Computed values

A free-standing 2D crystal of ZrPI (P3m1) (2L) was studied in AM05 (remark: doubtful), where its electron affinity equals 5.73 eV.

Within DFT (LDA), the Fe (001) surface (Im-3m) (d_slab = 13.8 Å) is found to have a work function of 4.42 eV. When it is measured, the work function is 4.67 eV ((001) face).

Within DFT-PBEsol, the (100) surface of NbAs (I41md) (3.4 Å film) (remark: doubtful: the cells may differ in a second way, such as a distortion that only some of them made, so their differences needn't come from the stated change) is found to have a work function of 4.91 eV.

A free-standing 2D crystal of WSSe (P-3m1) (4L) was studied in optB88-vdW, where its electron affinity equals 4.45 eV.